InS (C2/m, monoclinic) by HSE06 => calculated minimum direct band gap 2.103 eV; vs experimental value: InS (Pnnm): smallest direct gap 2.45 eV (single crystal, 290 K, electroreflectance)
theta-Al2O3 (C2/m), +2.4% uniaxial strain along [001] by PBE => calculated minimum direct band gap 4.932 eV; vs experimental value: unstrained Al2O3 (α, R-3c): band gap 8.8 eV (direct)
Ga$_2$GeSiO$_7$ (Cm, monoclinic), lattice fixed to that of In$_2$GeSiO$_7$ by GW (G0W0 from PBE) => calculated minimum direct band gap 3.403 eV
Zr2N2S (P63/mmc), +2.25% shear strain between [1-100] and [11-20] by LDA => calculated minimum direct band gap 1.573 eV
ordered WS$_{0.5}$Se$_{1.5}$ (P$\bar{6}$m2, hexagonal) by optB88-vdW => calculated minimum direct band gap 0.704 eV
ordered PbSe$_{0.5}$Te$_{0.5}$ (Pmc2$_1$, orthorhombic), ε$_{biax}$ = +3% in the (100) plane by WC => calculated minimum direct band gap 0.673 eV; vs experimental value: unstrained PbSe0.5Te0.5 (alloy, Fm-3m): band gap 0.3 eV (300 K, optical gap)
PbSe (Cmcm), at 4 GPa by LDA => calculated minimum direct band gap 0.489 eV; vs experimental value: PbSe (rocksalt, Fm-3m) at ambient pressure: smallest direct gap 0.29 eV (300 K)
SnSrTi$_2$O$_6$ (Fm$\bar{3}$m, cubic) by PBEsol => calculated minimum direct band gap 1.521 eV
ordered WS$_{1.5}$Se$_{0.5}$ (Pmm2, orthorhombic), +2% uniaxial deformation along [001], cell otherwise fixed by GFN1-xTB (tight binding) => calculated minimum direct band gap 1.508 eV
LaLuO$_3$ (P$\bar{3}$m1, trigonal), external pressure of 1.5 GPa by PBE0@PBE => calculated minimum direct band gap 6.257 eV; vs experimental value: LaLuO3 (perovskite, Pnma) at ambient pressure: optical gap 5.6 eV
BiBr3 (P6322) by GLLB-SC => calculated minimum direct band gap 3.680 eV
Ba$_2$ZrSnO$_6$ (P4/mmm, tetragonal) by PBE => calculated minimum direct band gap 2.655 eV; vs experimental value: BaZr0.5Sn0.5O3 (alloy, Pm-3m): band gap 4.2 eV (UV-vis diffuse reflectance at room temperature)
ordered Sn$_{0.5}$Si$_{0.5}$O$_2$ (Cmmm, orthorhombic), ε$_{biax}$ = +0.5% in the (001) plane by PBE0@PBE => calculated minimum direct band gap 4.672 eV
Sr$_2$SnZrO$_6$ (P4/mmm, tetragonal) by LDA => calculated minimum direct band gap 2.912 eV
PbO (Cmce, orthorhombic) by HSE06@PBE => calculated minimum direct band gap 2.634 eV; vs experimental value: PbO (P4/nmm): smallest direct gap 2.84 eV (300 K, optical absorption)
WSe$_2$, nanosheet, ε$_{biax}$ = -0.5% in plane by GFN1-xTB (tight binding) => calculated minimum direct band gap 2.123 eV